| compound | symmetry | experimental value | method | remark | theoretical band gap Eg [eV] |
|---|---|---|---|---|---|
| CaIrO3 | P21/m | CaIrO3 (post-perovskite, Cmcm): band gap 0.34 eV (resistivity) | r2SCAN | - | 0.0 |
| InPa3O8 | R-3m | - | r2SCAN+rVV10 | - | 0.6 |
| GeSiSe4 | P21 | - | DD-RSH-CAM with spin-orbit coupling | - | 3.0 |
| Sr5Bi2Te2 | Cmce | - | r2SCAN+rVV10 | - | 1.3 |
| Na3SeF | P4/mbm | - | r2SCAN | - | 3.0 |
| PbTi(BO3)2 | R-3 | - | HSEsol | - | 4.0 |
| BiIn2S4 | Imma | - | HSE06 with spin-orbit coupling | - | 0.0 |
| Rh2Th2O7 | Fd-3m | - | HSE06 | - | 2.8 |
| YbGa7Al7SiAs16 | C2 | - | HSE06 | - | 0.9 |
| LiAgAu2Ti2O6 | C2 | - | HSE06 | - | 2.0 |
| CsWMoO6F | P1 | - | HSE06 | - | 4.2 |
| HfMn2Pt3Sb3 | Imm2 | - | r2SCAN | - | 0.0 |
| Hf12Re3Os6Ag5 | Cmmm | - | r2SCAN | - | 0.0 |
| Gd2Cr3O12 | Fddd | - | r2SCAN | - | 2.3 |
| MgSe | Cmc21 | MgSe (zinc blende, F-43m): band gap 4.05 eV (300 K) | HSE06 | - | 3.0 |
| Na3VCl6 | C2 | - | HSE06 | - | 3.0 |
| Ag16Cd7PdGe8S32 | P1 | - | r2SCANh | - | 1.1 |
| MgMoO4 | Cmcm | MgMoO4 (C2/m): band gap 4.97 eV (single crystal, optical absorption edge) | r2SCAN | - | 4.3 |
| Ca2BeGeSiO7 | P21 | - | HSE06 | - | 6.2 |
| SrZn3O4 | Cmc21 | - | HSE06 | - | 3.0 |
| MoSb2O8 | P-1 | - | HSE06 | - | 1.9 |
| LiOCN | R3m | - | GW (G0W0@r2SCAN) | - | 8.4 |
| GdSc22CrTe12Se24 | Pmm2 | - | HSE06 | - | 1.3 |
| SmAgTe2 | P21/c | - | HSE06 | 4f levels left out | 1.3 |
| MnFe6Co | R-3m | - | r2SCAN | - | 0.0 |
| OsSi2P4 | Cc | - | an optimally tuned hybrid with spin-orbit coupling | - | 1.3 |
| CoRhPt | P3m1 | - | r2SCAN | - | 0.0 |
| U3Hf5C8 | C2/m | - | r2SCAN | - | 0.0 |
| PbSc2Se4 | Pnma | - | an optimally tuned hybrid with spin-orbit coupling | - | 1.9 |
| Ti3W2Si3O | P63/mcm | - | r2SCAN | - | 0.0 |
| TlInP2 | I-42d | - | HSE06 | - | 0.4 |
| HfTiNbSnB5 | P-6m2 | - | r2SCAN | - | 0.0 |